Simulation summary

Formula & Symmetry & Case & Theory & Remark & Result & expt. \\
\hline
zinc thioaluminate & - & nanosheet & PBE+D3 & - & electron affinity 3.48 eV & - \\
B20 RuGe & P213 & -2% biaxial strain in the (111) plane & DFT (PBE) & - & energy relative to the unstrained cell 14.33 meV/atom; mean in-plane stress, positive in tension -7.701 GPa & - \\
ordered MoSe0.5Te1.5 & P3m1 & -1% [0001] uniaxial strain & rev-vdW-DF2 & - & volume 23.8 Å³ per atom & - \\
HfZrSi2O8 & I-4m2 & -1.5% equibiaxial strain in (001) & MACE-MPA-0 (machine-learned potential) & - & lowest optical phonon at the zone centre (negative if imaginary) 134.2 cm⁻¹ & - \\
zirconium(IV) sulfide & - & nanosheet & DFT (PBEsol) & - & electron affinity 5.35 eV & - \\
Sc2Se2Te & R-3m & - & rVV10 & - & formation energy -1.46 eV per atom & - \\
Ag2Br3 & R-3c & - & r2SCAN meta-GGA & doubtful: it includes the strain energy of another functional's geometry & formation energy -0.48 eV per atom & - \\
Ge2N2O & Cmc2_1 & -3% (010) biaxial strain, out-of-plane dimension fixed & AM05 & - & calculated band gap 2.84 eV & - \\
beta-lithium sulphate & - & -2.25% [010] uniaxial strain & r2SCAN+D3(BJ) & doubtful & hole mass (harmonic mean over directions) 5.921 m_e & - \\
B1 aluminum nitride & - & - & PET-OMAD-S (machine-learned potential) & without LO-TO splitting & highest zone-center phonon frequency 452 cm⁻¹ & AlN (F-43m): highest zone-centre phonon 646 cm⁻¹ (film, infrared spectroscopic ellipsometry) \\
GeTiO4 & F-43m & same cell size and shape as GeSiO4 & r2SCAN meta-GGA & - & calculated band gap 5.96 eV & - \\
La2ScIn9 & P-3m1 & - & SevenNet-l3i5 (machine-learned potential) & - & shear modulus (Hill average) 13.24 GPa; Young's modulus (Hill average) 36.34 GPa; elastic constant C11 65.81 GPa; elastic constant C12 37.64 GPa; elastic constant C13 37.20 GPa; elastic constant C33 72.54 GPa & - \\
Y2Sc2AlN5 & R3m & - & DFT (PBEsol) & - & density 5.114 g/cm³; mean distance to the nearest neighbour 2.260 Å; lattice constant a 3.232 Å; lattice constant c 39.28 Å; mean distance from the Al site to its 6 nearest neighbours 2.172 Å & - \\
GeSiN2O & P2_1 & -2% [010] uniaxial strain & DFT (PBEsol) & doubtful & longest distance from O to its first shell of neighbours 1.778 Å & - \\
Ti2CuAl2 & R3m & - & EAM (force field) & without LO-TO splitting & highest zone-center phonon frequency 277 cm⁻¹ & - \\
SiSn & Cm & - & DFT-LDA & doubtful & density of states within about 0.2 eV of the Fermi level 0.072 states/eV per atom & - \\
silver(I) bromide & - & nanosheet & HSE06 hybrid DFT & - & calculated smallest direct gap 3.013 eV & - \\
TaNbW2Si8 & Cmmm & Cmmm-type order, 100% pairs of dissimilar atoms & PET-OMAD-S (machine-learned potential) & - & energy relative to the Cmm2 order with 50% unlike pairs 2.909 meV/atom & - \\
Pb2ZrNbO6 & P4/mmm & - & DFT (PBEsol) & - & lattice constant a 4.086 Å; lattice constant c 8.165 Å; density 8.461 g/cm³; mean distance to the nearest neighbour 2.194 Å; shortest distance from O to its first shell of neighbours 1.985 Å; longest distance from O to its first shell of neighbours 2.097 Å & - \\
CdSn2Zn3O6 & Pmm2 & - & PBE+D3(BJ) & - & hole mass (harmonic mean over directions) 0.621 m_e & - \\
ScInGa2O6 & Cm & - & DFT (PBEsol) & - & volume 11.6 Å³ per atom & - \\
Al2Ga6Te3Se3S2 & Pm & at 1.5 GPa & MACE-MPA-0+D3(BJ) (machine-learned potential) & - & volume 24.6 Å³ per atom & - \\
SnGe3Si2N8 & Pm & - & DFT (PBEsol) & doubtful & formation energy -0.45 eV per atom & - \\
NbW2 & Fmmm & +0.8% equibiaxial strain in (001) & MACE-MPA-0 (machine-learned potential) & - & energy relative to the unstrained cell 3.000 meV/atom; mean in-plane stress, positive in tension 3.526 GPa & - \\